Computed values

Compound & Symmetry & Case & Theory & Remark & top zone-centre optical mode [cm-1] & lab value \\
\hline
SrAu2In5 & No. 12 & - & HSE06 & without LO-TO splitting & 163 & - \\
hexagonal dichromium nitride & - & - & HSE06 & without LO-TO splitting & 683 & - \\
WMn2Pt & No. 123 & +0.8% uniaxial strain along [110] & PBEsol & without LO-TO splitting & 265 & - \\
Ba3La & No. 65 & - & PBEsol & doubtful: it relaxed to a cell whose proportions differ from the given one's by over 8%; without LO-TO splitting & 96 & - \\
SnPb3CGe3 & No. 156 & - & HSE06 & without LO-TO splitting & 477 & - \\
CsBaCO3F & No. 187 & - & r2SCAN+D4 & without LO-TO splitting & 1419 & - \\
Ca2TeI2 & R-3m & - & rVV10 & without LO-TO splitting & 219 & - \\
Hg4OTe3 & P3m1 & - & PBEsol & without LO-TO splitting & 398 & - \\
NbRh3Ga2 & No. 123 & on the lattice of VRh3Ga2 & HSEsol & without LO-TO splitting & 279 & - \\
MoCuNi2 & I-4m2 & - & HSE06 & without LO-TO splitting & 271 & - \\
Ag2HfSe3 & Imm2 & - & r2SCAN & without LO-TO splitting & 254 & - \\
Al3PAsSb & No. 156 & - & PET-OMat-S (machine-learned potential) & without LO-TO splitting & 409 & - \\
HfW5Ga2 & P-4m2 & - & PBEsol & without LO-TO splitting & 267 & - \\
TaV5W2 & No. 139 & - & PET-MAD-S 1.6 (machine-learned potential) & without LO-TO splitting & 300 & - \\
LaAlTa2O8 & No. 10 & - & PBEsol & without LO-TO splitting & 811 & - \\
Au2GeSe3 & Imm2 & - & HSE06 & without LO-TO splitting & 273 & - \\
rutile GeO2 & P42/mnm & +1.8% shear strain between [001] and [100] & AM05 & without LO-TO splitting & 808 & unstrained GeO2 (rutile-type, P42/mnm): highest zone-centre phonon 873 cm⁻¹ (300 K, micro-Raman spectroscopy) \\
Zr2PbGeS6Se2 & No. 8 & +1% biaxial strain in the (100) plane & rVV10 & without LO-TO splitting & 494 & - \\
LiCdBi & No. 216 & - & LDA & without LO-TO splitting & 219 & - \\
Zr2N2Se & No. 194 & -1% biaxial strain in the (0001) plane & HISS & without LO-TO splitting & 689 & - \\
ordered Hf0.5Ti0.5Se3 & No. 6 & on the lattice of HfTiS6 & r2SCAN+D3(BJ) & without LO-TO splitting & 336 & - \\
BeZn5S3Te3 & P3m1 & - & PBEsol & without LO-TO splitting & 571 & - \\
ordered MgS0.5Te0.5 & No. 122 & - & r2SCAN & without LO-TO splitting & 330 & - \\
FePdPt2 & P4/mmm & -0.75% uniaxial strain along [110] & N12 & without LO-TO splitting & 212 & - \\
PbPo & F-43m & - & PBEsol & without LO-TO splitting & 91 & - \\
LaCeIr2Ga6 & No. 38 & - & PBEsol & without LO-TO splitting & 258 & - \\
ordered CdS0.25Se0.75 & No. 156 & - & PBEsol & without LO-TO splitting & 272 & - \\
Sr3SbBr3 & No. 221 & - & PET-OMAD-S+D3(BJ) (machine-learned potential) & without LO-TO splitting & 174 & - \\
Cu3VSe3Te & No. 160 & - & HSE06 & without LO-TO splitting & 357 & - \\
GeSi3 & P-4m2 & +0.75% biaxial strain in the (001) plane & PBEsol & without LO-TO splitting & 482 & Si0.75Ge0.25 (diamond-type random alloy, Fd-3m): highest zone-centre phonon 502 cm⁻¹ (film, 300 K, Raman scattering) \\
Au2CdI4 & No. 111 & - & r2SCAN & without LO-TO splitting & 142 & - \\
MgHg4S4Se & R3m & +0.8% biaxial strain in the (0001) plane & r2SCAN & without LO-TO splitting & 351 & - \\